Q: What does PBE+D3(BJ) give for HfSiTe₄ (Cmc2₁, #36)?
A: The density ρ is 7.277 g/cc, the ⟨d_NN⟩ is 2.694 Å, the lattice parameter a is 3.929 Å, the unit-cell parameter b is 15.46 Å, the lattice parameter c is 10.77 Å and the average distance from Si to its 4 nearest neighbors is 2.651 Å.

Task: estimate the PBE result for chalcopyrite magnesium germanium diarsenide.
Answer: density ρ 4.011 g/cc, ⟨d_NN⟩ 2.514 Å, lattice parameter a 6.020 Å, lattice parameter c 11.28 Å and average distance from Mg to its 4 nearest neighbors 2.637 Å

Q: What does PBE give for AgAuAs₂O₆ (C2/c, #15)?
A: The density ρ is 4.740 g/cc, the ⟨d_NN⟩ is 1.780 Å, the lattice parameter a is 12.77 Å, the unit-cell parameter b is 11.97 Å, the lattice parameter c is 5.067 Å and the β (conventional cell) is 94.90 °.

Task: estimate the PBEsol result for Cu₂ZrPd (P4/mmm, #123).
Answer: density ρ 9.144 g/cc, ⟨d_NN⟩ 2.682 Å, average distance from Zr to its 8 nearest neighbors 2.682 Å and average distance from Pd to its 8 nearest neighbors 2.682 Å

Q: What does r2SCAN give for Cs₂Y₂Hg₂Se₃S₃ (Cm, #8)?
A: The density ρ is 5.300 g/cc, the ⟨d_NN⟩ is 2.776 Å, the lattice parameter a is 15.99 Å, the unit-cell parameter b is 4.190 Å, the lattice parameter c is 11.01 Å and the β (conventional cell) is 90.48 °.

Task: estimate the r2SCAN result for Sn₂BiSb₃Te₈ (Pm, #6).
Answer: density ρ 6.594 g/cc, ⟨d_NN⟩ 2.977 Å, lattice parameter a 7.712 Å, unit-cell parameter b 4.329 Å, lattice parameter c 14.06 Å and β (conventional cell) 100.5 °

Q: What does PBE give for In₃GaAl₂As₂Sb₄ (Cm, #8)?
A: The density ρ is 4.953 g/cc, the ⟨d_NN⟩ is 2.637 Å, the lattice parameter a is 16.46 Å, the unit-cell parameter b is 4.434 Å, the lattice parameter c is 10.54 Å and the β (conventional cell) is 105.7 °.

Task: estimate the LDA result for Na₃Ta₂SbO₉ (P3̄m1, #164).
Answer: density ρ 6.435 g/cc, ⟨d_NN⟩ 2.114 Å, lattice parameter a 5.534 Å, lattice parameter c 6.778 Å, average distance from Ta to its 6 nearest neighbors 1.958 Å and average distance from Sb to its 6 nearest neighbors 1.953 Å

Q: What does PBEsol give for Ca₂MgP₂O₈ (R3̄m, #166)?
A: The density ρ is 3.454 g/cc, the ⟨d_NN⟩ is 1.688 Å, the lattice parameter a is 5.214 Å, the lattice parameter c is 18.04 Å, the average distance from Ca to its 6 nearest neighbors is 2.465 Å and the average distance from Mg to its 6 nearest neighbors is 2.299 Å.

Task: estimate the PBE+D3(BJ) result for In3GaSe2TeS (P31m).
Answer: density ρ 5.197 g/cc, ⟨d_NN⟩ 2.597 Å, lattice parameter a 6.902 Å, lattice parameter c 17.00 Å, average distance from S to its 3 nearest neighbors 2.534 Å and average distance from Te to its 3 nearest neighbors 2.816 Å

Q: What does PBE+D3(BJ) give for Bi₂Sb₂Te₃Se₃ (Pm, #6)?
A: The density ρ is 7.101 g/cc, the ⟨d_NN⟩ is 2.914 Å, the lattice parameter a is 7.219 Å, the unit-cell parameter b is 4.208 Å, the lattice parameter c is 10.09 Å and the β (conventional cell) is 102.2 °.

Task: estimate the PBE result for KAgIn₂Se₄ (I4̄, #82).
Answer: density ρ 4.468 g/cc, ⟨d_NN⟩ 2.708 Å, lattice parameter a 6.814 Å, lattice parameter c 11.09 Å, average distance from Ag to its 4 nearest neighbors 2.760 Å and average distance from K to its 4 nearest neighbors 3.145 Å

Task: estimate the PBE+D3(BJ) result for TaMo2ReS4Te4 (Pm).
Answer: density ρ 8.110 g/cc, ⟨d_NN⟩ 2.504 Å, lattice parameter a 5.776 Å, unit-cell parameter b 3.338 Å, lattice parameter c 12.73 Å and β (conventional cell) 91.88 °

Task: estimate the PBE+D3(BJ) result for NbBr4 (C2/m).
Answer: density ρ 4.773 g/cc, ⟨d_NN⟩ 2.537 Å, lattice parameter a 12.36 Å, unit-cell parameter b 7.151 Å, lattice parameter c 8.699 Å and β (conventional cell) 131.7 °
Experiment gives it b = 7.182 Å (298 K, powder X-ray diffraction, on the paper's own axes). Experiment gives NbBr4 (phase not stated) a density of 4.72 g/cm³.

Q: What does PBE give for Al₃GaSb₄ (P4̄3m, #215)?
A: The density ρ is 4.383 g/cc, the ⟨d_NN⟩ is 2.697 Å, the lattice parameter a is 6.228 Å, the average distance from Ga to its 4 nearest neighbors is 2.697 Å and the average distance from Al to its 4 nearest neighbors is 2.697 Å.

Task: estimate the PBE+D3(BJ) result for TaMo₂SnSe₈ (P6̄m2, #187).
Answer: density ρ 7.296 g/cc, ⟨d_NN⟩ 2.605 Å, lattice parameter a 3.392 Å, lattice parameter c 25.66 Å and average distance from Se to its 3 nearest neighbors 2.605 Å

Q: What does PBE give for AlGa₅N₆ (P31m, #157)?
A: The density ρ is 5.497 g/cc, the ⟨d_NN⟩ is 1.940 Å, the lattice parameter a is 5.547 Å, the lattice parameter c is 5.211 Å and the average distance from Ga to its 4 nearest neighbors is 1.970 Å.

Q: What does LDA give for Ti₄Fe₈Sn₃C (Pm3̄m, #221)?
A: The density ρ is 8.709 g/cc, the ⟨d_NN⟩ is 2.419 Å, the lattice parameter a is 5.768 Å, the average distance from Sn to its 8 nearest neighbors is 2.555 Å and the average distance from C to its 8 nearest neighbors is 2.338 Å.

Q: What does PBE give for GaBSbP (I2₁2₁2₁, #24)?
A: The density ρ is 5.007 g/cc, the ⟨d_NN⟩ is 2.204 Å, the lattice parameter a is 5.298 Å, the unit-cell parameter b is 5.339 Å, the lattice parameter c is 10.94 Å and the average distance from P to its 4 nearest neighbors is 2.193 Å.

Q: What does LDA give for Ge₂Sb₂Se₂S₃ (Cm, #8)?
A: The density ρ is 5.178 g/cc, the ⟨d_NN⟩ is 2.567 Å, the lattice parameter a is 12.21 Å, the unit-cell parameter b is 5.470 Å, the lattice parameter c is 8.611 Å and the β (conventional cell) is 134.2 °.

Task: estimate the PBE result for Si₂GeC (P4̄m2, #115).
Answer: density ρ 3.798 g/cc, ⟨d_NN⟩ 2.082 Å, average distance from Ge to its 4 nearest neighbors 2.339 Å and average distance from C to its 4 nearest neighbors 1.997 Å

Q: What does PBEsol give for tetrataenite (FeNi)?
A: The density ρ is 8.805 g/cc, the ⟨d_NN⟩ is 2.476 Å, the average distance from Fe to its 12 nearest neighbors is 2.481 Å and the average distance from Ni to its 12 nearest neighbors is 2.481 Å.
Measurements on FeNi (tetrataenite, P4/mmm) find a density of 8.28 g/cm³.

Q: What does r2SCAN give for AlB₃Sb₂As₂ (Pm, #6)?
A: The density ρ is 5.071 g/cc, the ⟨d_NN⟩ is 2.217 Å, the lattice parameter a is 6.518 Å, the unit-cell parameter b is 3.704 Å, the lattice parameter c is 12.46 Å and the β (conventional cell) is 99.79 °.

Task: estimate the LDA result for Pd₄SnPbGe₂ (Cc, #9).
Answer: density ρ 10.70 g/cc, ⟨d_NN⟩ 2.552 Å, lattice parameter a 7.094 Å, unit-cell parameter b 12.54 Å, lattice parameter c 7.197 Å and β (conventional cell) 119.5 °

Task: estimate the PBE result for Sc₃InO₆ (R3, #146).
Answer: density ρ 4.694 g/cc, ⟨d_NN⟩ 2.082 Å, lattice parameter a 5.408 Å, lattice parameter c 14.48 Å, average distance from In to its 6 nearest neighbors 2.224 Å and average distance from Sc to its 6 nearest neighbors 2.144 Å

Q: What does PBE give for Na₃LiTa₂Nb₂O₁₂ (Cm, #8)?
A: The density ρ is 4.129 g/cc, the ⟨d_NN⟩ is 1.952 Å, the lattice parameter a is 13.72 Å, the unit-cell parameter b is 7.091 Å, the lattice parameter c is 8.126 Å and the β (conventional cell) is 123.9 °.

Task: estimate the LDA result for Mg3Zn4CdS8 (Pm).
Answer: density ρ 3.563 g/cc, ⟨d_NN⟩ 2.335 Å, lattice parameter a 6.724 Å, unit-cell parameter b 3.861 Å, lattice parameter c 12.62 Å and β (conventional cell) 90.17 °

Task: estimate the PBE result for SnGe₃O₈ (P2/m, #10).
Answer: density ρ 6.166 g/cc, ⟨d_NN⟩ 1.936 Å, lattice parameter a 4.559 Å, unit-cell parameter b 2.996 Å, lattice parameter c 9.160 Å and β (conventional cell) 90.35 °

Q: What does PBEsol give for MgHg3Te4 (P-43m)?
A: The density ρ is 6.896 g/cc, the ⟨d_NN⟩ is 2.801 Å, the lattice parameter a is 6.492 Å, the average distance from Mg to its 4 nearest neighbors is 2.791 Å and the average distance from Hg to its 4 nearest neighbors is 2.818 Å.

Q: What does PBEsol give for Ga₂Al₂Se₃S₃ (Cm, #8)?
A: The density ρ is 4.295 g/cc, the ⟨d_NN⟩ is 2.375 Å, the lattice parameter a is 15.58 Å, the unit-cell parameter b is 3.713 Å, the lattice parameter c is 7.201 Å and the β (conventional cell) is 102.3 °.

Q: What does PBEsol give for CsRbSnI₄Br₂ (I4̄m2, #119)?
A: The density ρ is 4.638 g/cc, the ⟨d_NN⟩ is 3.032 Å, the lattice parameter a is 8.066 Å, the lattice parameter c is 11.06 Å, the average distance between each I atom and its closest neighbour is 2.856 Å and the average distance between each Br atom and its closest neighbour is 2.639 Å.

Q: What does PBEsol give for K₂ICl (P4/mmm, #123)?
A: The density ρ is 2.651 g/cc, the ⟨d_NN⟩ is 3.352 Å, the average distance from I to its 6 nearest neighbors is 3.352 Å and the average distance from Cl to its 6 nearest neighbors is 3.352 Å.